At the DFT-LDA level, LaYP2 (P4/mmm) shows an incompressibility of 88 GPa.

At the GGA-PBE level, Al2NP (#156) (uniaxial strain ε = +1.2% along [1-100]) (remark: doubtful: the k-mesh, or the interpolation on it, may be too coarse) shows a minimum optical phonon frequency ω_min at the Γ point (imaginary modes negative) of 146.9 cm-1.

According to GGA-PBE, Al2TaNbO8 (aluminum tantalum niobium oxide) (#8) (uniaxial strain ε = +2% along [100]) has a computed min. direct gap of 3.056 eV.

At the HSE06@PBE level, AgLiSO4 (#173) (at the lattice parameters of KLiSO4) shows a computed band-gap energy of 4.4 eV.

At the MACE-MPA-0 (machine-learned potential) level, LuFe2O4 (lutetium iron oxide) (#12) shows a mean atomic volume of 13 A^3/atom. In experiments on LuFe2O4 (R-3m), the volume is 12.34 Å³/atom (diffraction).

At the DFT-LDA level, MgHfNb2 intermetallic (#25) (at p = 8 GPa) shows an electronic DOS in a window of about ±0.2 eV centered on the Fermi energy of 1.063 states/eV per atom.

At the BLYP level, WMo3O12 (Pm) (remark: doubtful: it includes the strain energy of another functional's geometry) shows a heat of formation of -2.1 eV per atom.

At the GGA-PBEsol level, ZrSe (zirconium selenide) (#194) (at the lattice parameters of ZrTe) (remark: doubtful) shows a Fermi-surface average of vF of 3.231 10⁵ m/s.

At the r²SCAN level, ordered CdTe0.25S0.75 (#215) (uniaxial strain ε = +2.4% along [111]) shows an electron effective mass of 0.13 m_0.

At the GGA-PBEsol level, AuCu I (+1% (001) biaxial strain) (remark: doubtful) shows a relative change in the (001) interplanar spacing of -1.713 %.

According to GGA-PBE, BaPbAsBr (Pmm2) (remark: doubtful: the gap is so narrow that the bands may be inverted) has an electron effective mass of 0.68 m_0.

At the PBE+D3(BJ) level, VMoSe2Te2 (P3m1) shows a heat of formation of -0.5 eV per atom.